* trigonal CaZn₂Sb₂(101̄1) surface in P3̄m1, #164, thickness t = 6.9 Å: r²SCAN theoretical bandgap energy 0.85 eV; vs lab value: bulk CaZn2Sb2 (P-3m1): band gap = 0.26 eV (polycrystal, thermal gap from the Seebeck maximum)
* hexagonal Pd₆ZnHg in P6̄m2, #187, neutral zinc antisite on the palladium site (site 2 of 2), 24-atom host supercell: r²SCAN (remark: doubtful) average DOS within approximately ±0.4 eV of the Fermi level 0.624 states/eV per atom
* orthorhombic Al₄P₃As in Amm2, #38, carbon incorporated on the arsenic sublattice, -1.2% biaxial strain in the (001) plane, 1/4 doping: PBE (remark: doubtful: it includes the strain energy of another functional's geometry) substitution energy 1.73 eV
* CdHgSe2 in P-4m2, Bi substituting for Se, 25% Bi: r²SCAN+rVV10 theoretical energy gap between occupied and unoccupied states 0.000 eV
* LiBaBi in P-62m: PBE enthalpy of formation -0.81 eV atom⁻¹
* hexagonal Hf₂Ti₂AlN₃ in P6₃/mmc, #194, arsenic incorporated on the nitrogen sublattice (next to 6 Hf), doped with 16.7% arsenic: SCAN average DOS within approximately ±0.4 eV of the Fermi level 0.346 states/eV per atom
* WZ aluminum arsenide(112̄0) surface, thickness t = 8.1 Å: r²SCAN VBM depth below vacuum 5.80 eV; vs lab value: AlAs (F-43m): ionisation energy = 6 eV
* tetragonal ZrCuSn₂ in P4/nmm, #129: vdW-DF-C09 theoretical bandgap energy 0.00 eV
* monoclinic Co₃NiCu₂ in C2/m, #12: PBEsol (remark: doubtful: it includes the strain energy of another functional's geometry) enthalpy of formation 0.14 eV atom⁻¹
* tetragonal Ni₂MnGa(100) surface in I4/mmm, #139, thickness t = 7.5 Å: PBEsol average DOS within approximately ±0.2 eV of the Fermi level 0.753 states/eV per atom, spin polarization near E_F -8.50 %, maximum spin magnetic moment on a single atom 3.749 μ_B
* orthorhombic Cd₂HgZnS₂Se₂ in Aem2, #39: r²SCAN hole effective mass (harmonic mean over directions) 0.231 m_0, mixing enthalpy with respect to Pmm2 Cd₃ZnS₂Se₂ and Pmm2 Hg₃ZnS₂Se₂ 0.907 meV per atom
* tetragonal NaAgSc₂Te₂Se₂ in P4/mmm, #123, zinc incorporated on the silver sublattice, 1 in every 4 substituted: r²SCAN (remark: doubtful: it includes the strain energy of another functional's geometry) substitution energy -0.52 eV
* tetragonal CoAgAl in I4mm, #107: PBEsol ⟨v_F⟩ 4.272 10⁵ m/s
* MoAl12 in Im-3, (001) surface, 7.5 Å film: PBEsol average nearest-neighbour interatomic distance 2.675 angstrom, distance between the top and bottom atomic planes of the slab 6.297 angstrom, shortest interatomic distance 2.642 angstrom
* wurtzite AlN in P63mc: r²SCAN enthalpy of formation -1.63 eV atom⁻¹; vs lab value: formation enthalpy = -318 kJ/mol (hexagonal, 298 K)
* trigonal Mg₃Zn₂CdO₆ in P31m, #157: PBEsol mean atomic volume 12.5 Å^3/atom
* β-AlGaO3 in C2/m, (100) surface, 17.7 Å film: PBE VBM depth below vacuum 6.82 eV
* tetragonal HZO (HfZrO₄) in I4₁/a, #88, (110) slab, thickness t = 5.4 Å: HSE06@PBE VBM depth below vacuum 6.42 eV
* ferroelectric LiNbO3 in R3c, (11-20) surface, 10.3 Å film: AM05 (remark: doubtful: it includes the strain energy of another functional's geometry) surface energy γ 1.09 J m-2
* Al2PSb in P-4m2, Si substituting for Sb, 1 in 8: PBEsol cell parameter a 4.056 angstrom, c lattice constant 5.874 angstrom, mean distance between the dopant and its 4 nearest neighbours 2.421 angstrom, ΔV/V (per-atom volumes) -1.635 %
* monoclinic MgCd₂ZnSO₃ in Pm, #6: PBE calculated density 4.794 g cm⁻³, average nearest-neighbour interatomic distance 2.114 angstrom, cell parameter a 6.218 angstrom, unit cell dimension b 3.540 angstrom, c lattice constant 6.290 angstrom, conventional unit cell angle β 99.24 degrees
* monoclinic Ti₂Mo₃ in C2/m, #12: PBE average DOS within approximately ±0.2 eV of the Fermi level 1.022 states/eV per atom
* alpha-molybdenum ditelluride, two-dimensional structure, 1 monolayer: PBEsol m_e* 0.58 m_0
* trigonal Rb₂ZnNiCl₆ in P3̄m1, #164: PBEsol calculated density 3.451 g cm⁻³, average nearest-neighbour interatomic distance 2.601 angstrom, cell parameter a 6.921 angstrom, c lattice constant 5.888 angstrom, Ni–neighbour distance averaged over the 6 closest atoms 2.379 angstrom, Zn–neighbour distance averaged over the 6 closest atoms 2.435 angstrom